Computed values

According to RPBE, L12 scandium trialuminide (Pm-3m) has a ΔH_f of -0.44 eV/atom. Experimentally, ScAl3 (Pm-3m) has a formation enthalpy of -174 kJ/mol, or -0.451 eV/atom (L12 ordered cubic, 300 K).